Simulation summary

1. ZnBi2Te (space group R3m): r2SCAN+rVV10 (remark: doubtful: it includes the strain energy of another functional's geometry) heat of formation -0.15 eV atom⁻¹
2. cubic Al4N3P (space group P-43m, cubic): r2SCANh (remark: doubtful) calculated direct gap Eg,dir 0.814 eV
3. monoclinic WP4 (space group C2/m, monoclinic): PBEsol heat of formation -0.26 eV atom⁻¹
4. orthorhombic LiSb3O4Br2 (space group Amm2, orthorhombic), with the lattice vectors of LiSb3O4Cl2: PBEsol+D3 calculated bandgap energy 1.50 eV
5. cubic NbCo2Sn (space group Fm-3m, cubic): r²SCAN atomic volume 14.6 Å3/atom; vs experimental value: volume 14.56 Å³/atom (diffraction)
6. trigonal SnSSe (space group P-3m1, trigonal): r2SCAN+D3(BJ) mass density 5.166 g/cm3, mean nearest-neighbor separation 2.626 Å, cell length a 3.742 Å, unit-cell parameter c 12.18 Å, mean distance between the tin site and the 6 closest atoms 2.641 Å; vs experimental value: a = 3.716 Å (CdI2 type (C6))
7. tetragonal VGeP (space group I4mm, tetragonal): r²SCAN density of states within about 0.2 eV of the Fermi energy 0.397 states/eV per atom, Fermi velocity averaged over the Fermi surface 3.068 10⁵ m/s
8. trigonal ZnO (space group P3m1, trigonal): PET-OMat-S (machine-learned potential) wavenumber of the lowest-lying optical phonon at the Brillouin zone centre (negative if imaginary) 58.50 1/cm
9. rhombohedral Be2CdZn2Te5 (space group R3m, rhombohedral): PBEsol static εr 10.6
10. In3Al2NSb4 (space group R3m): PET-OMAD-S (machine-learned potential) heat of formation 0.03 eV atom⁻¹
11. orthorhombic AgPdIn2Bi2 (space group F222, orthorhombic): MS0 atomic volume 22.9 Å3/atom
12. tetragonal ZrWGe2Si2 (space group P4mm, tetragonal): PBEsol atomic volume 15.4 Å3/atom
13. monoclinic WAlO4 (space group C2/m, monoclinic): HSE06 calculated bandgap energy 2.34 eV
14. Hg3ZnSe4 (space group I-42m): r²SCAN cell length a 6.052 Å, unit-cell parameter c 12.08 Å, mass density 7.381 g/cm3, mean nearest-neighbor separation 2.542 Å
15. cubic NbFeP (space group F-43m, cubic): r²SCAN atomic volume 14.1 Å3/atom
16. CaLaFe2C2 (space group Imma): LDA atomic volume 15.7 Å3/atom
17. trigonal GeSi5 (space group P3m1, trigonal): LDA (VWN) calculated direct gap Eg,dir 1.319 eV
18. tetragonal Au5Li (space group P4/mmm, tetragonal): r2SCAN+rVV10 atomic volume 16.4 Å3/atom
19. monoclinic InGa3NAs3 (space group Pm, monoclinic): HSE06 wavenumber of the lowest-lying optical phonon at the Brillouin zone centre (negative if imaginary) 58.37 1/cm
20. trigonal Ti5VAl2C4 (space group P-3m1, trigonal): PBEsol bulk elastic modulus 172 GPa
21. tetragonal MnFeZnAl3 (space group I4/mmm, tetragonal), with the lattice vectors of MnFeAgAl3: PET-OMat-S (machine-learned potential) (remark: without LO-TO splitting) highest-frequency Γ mode without LO–TO splitting 354 1/cm
22. fcc Pt, (110) biaxial strain, ε = -0.5%: r²SCAN atomic volume 15.2 Å3/atom; vs experimental value: unstrained Pt (Fm-3m): volume 15.09 Å³/atom (diffraction)
23. trigonal CdBeZn2S4 (space group P3m1, trigonal), [1-100]–[0001] shear strain: +6.75%: PBEsol+D3(BJ) elastic strain energy 6.471 meV per atom, shearing stress (τ) 1.637 GPa
24. CuAu-type In0.5Ga0.5As, +2% axial strain in the [001] direction: PET-OMat-S+D3(BJ) (machine-learned potential) elastic strain energy 1.818 meV per atom, axial stress under uniaxial loading (tensile positive) 1.172 GPa
25. cubic VRhSb (space group F-43m, cubic), pressure: 5 GPa: SCAN density of states within about 0.2 eV of the Fermi energy 0.633 states/eV per atom, Fermi velocity averaged over the Fermi surface 2.158 10⁵ m/s, degree of spin polarisation around EF 100 %, largest local magnetic moment (spin contribution) 1.156 μ_B
26. tetragonal NbCoRuSi2 (space group I-4m2, tetragonal): HSE06 (remark: doubtful: the cells may be in different spin or electronic states, so their differences needn't come from the stated change; without LO-TO splitting) highest-frequency Γ mode without LO–TO splitting 552 1/cm
27. rhombohedral LuOsH6 (space group R-3m, rhombohedral): SCAN+rVV10 total magnetic moment per atom 0.11 μB per atom
28. tetragonal BeIn2SiN4 (space group I-42m, tetragonal): HSE06 calculated bandgap energy 2.53 eV
29. monoclinic SrLaI5 (space group C2/c, monoclinic): r²SCAN mean high-frequency relative permittivity 4.713, directionally averaged long-wavelength refractive index 2.171
30. cubic MgInCu4 (space group F-43m, cubic): WC density of states within about 0.2 eV of the Fermi energy 0.456 states/eV per atom
31. triclinic CsLiSnBr5Cl (space group P1, triclinic): r²SCAN atomic volume 37.1 Å3/atom
32. tetragonal MgGa2SiN4 (space group I-42m, tetragonal), (001) biaxial strain, ε = +3%: r²SCAN cell length a 4.676 Å, unit-cell parameter c 8.175 Å, mass density 4.605 g/cm3, mean nearest-neighbor separation 1.854 Å, distance from silicon to the closest atom in its first coordination shell 1.757 Å, longest Si–neighbour distance in the first coordination sphere 1.757 Å